1. tetragonal Sn3Ir4MgCa2 in P-4m2: DFT-r2SCAN (remark: metallic, and in good metals electrons carry most of the heat) Pugh's ratio B/G 3.98, longitudinal speed of sound 3.96 km/s, transverse wave speed cT 1.72 km/s, Debye-averaged speed of sound 1.94 km/s, characteristic Debye temperature Θ 210 K, amorphous limit of the lattice thermal conductivity 0.54 W/m-K
2. tetragonal Cu2PrLaO2S2 in P4mm: r2SCAN shifted to the HSE06 gap refractive index perpendicular to the c axis at 589 nm 2.67, refractive index along the c axis at 589 nm 2.52
3. tetragonal Zn4Au2Ni in I4/mmm: DFT-r2SCAN heat of formation -0.17 eV atom⁻¹
4. monoclinic PdAsSe3 in P2_1/m: r2SCAN+rVV10 EF-referenced center of mass of the occupied Se 4p partial DOS -3.72 eV
5. orthorhombic ZnRb2Ge2O6 in C222_1: DFT-r2SCAN n-type DOS effective mass 0.40 mₑ, Nc at 300 K 6.4e+18 cm⁻³, energy separation between the two lowest conduction bands 1.38 eV, effective mass of holes 5.8 mₑ, density of states effective mass of holes 5.3 mₑ, effective DOS Nv (T = 300 K) 3e+20 cm⁻³
6. tetragonal perovskite MnKF3 in I4/mcm: r2SCAN+U shear modulus G 26.3 GPa, Young's modulus of elasticity 69.5 GPa, Poisson's ratio ν 0.32, crystallographic density Dx 3.42 g/cm³, inverse volume compressibility 64.0 GPa, universal anisotropy index A^U 0.45 [measured: MnKF3 (Pm-3m): shear modulus 32.5 GPa (VRH average of elastic constants of Aleksandrov et al.); MnKF3 (cubic perovskite, Pm-3m): Poisson's ratio 0.294 (298 K, Hill average of single-crystal elastic constants, ultrasonic pulse), density 3.409 g/cm³ (298 K, X-ray density), bulk modulus 64.89 GPa (298 K, adiabatic, from single-crystal elastic constants, ultrasonic pulse)]
7. tetragonal YbRb2Br4 in I4/mmm: r2SCAN+rVV10 convex hull distance ΔE_hull 39 meV atom⁻¹, energy of cohesion 3.47 eV atom⁻¹, crystallographic density Dx 4.14 g/cm³, SOC-corrected formation energy -2.045 eV atom⁻¹
8. Zr3Au4Ge4 in Pm: DFT-HSE06 calculated band gap Eg 0.00 eV
9. tetragonal InBr in I4_1/amd: r2SCAN+rVV10 hole effective mass in the ab plane 0.26 mₑ, c-axis hole mass mh,c 16 mₑ
10. rhombohedral Al2Co15Ce2 in R-3m: DFT-r2SCAN calculated band gap Eg 0.00 eV
11. elpasolite LaNaCs2Cl6 in Fm-3m: r2SCAN+rVV10 VB1–VB2 splitting 0.00 eV
12. orthorhombic GaNiPr in Pnma: DFT-r2SCAN perceptual lightness L* 78, redness (a*) -2, CIELAB yellow-blue coordinate b* 3, metric chroma C*ab 4
13. cubic Al2Ni6Dy3 in Im-3m: DFT-r2SCAN spectral reflectance R(λ) at 450 nm 52 %, spectral reflectance R(λ) at 550 nm 65 %, spectral reflectance R(λ) at 633 nm 70 %, spectral reflectance R(λ) at 650 nm 68 %
14. tetragonal Mo2SmTlO8 in P4/nnc: DFT-r2SCAN electron mass m* in the basal (ab) plane 1.5 mₑ, c-axis electron effective mass 1.6 mₑ
15. tetragonal Ba2Br3Cl in P-4m2: r2SCAN+rVV10 n-type DOS effective mass 1.7 mₑ, Nc at 300 K 5.7e+19 cm⁻³, energy separation between the two lowest conduction bands 0.00 eV, effective mass of holes 1.3 mₑ, density of states effective mass of holes 4.7 mₑ, effective DOS Nv (T = 300 K) 2.6e+20 cm⁻³
16. monoclinic C5H4N2O5Sr in P2_1/c: r2SCAN+rVV10 shifted to the HSE06 gap refractive index along the c axis at 589 nm 1.62, refractive index nb at 589 nm 1.86, refractive index at 589 nm normal to the bc plane 1.92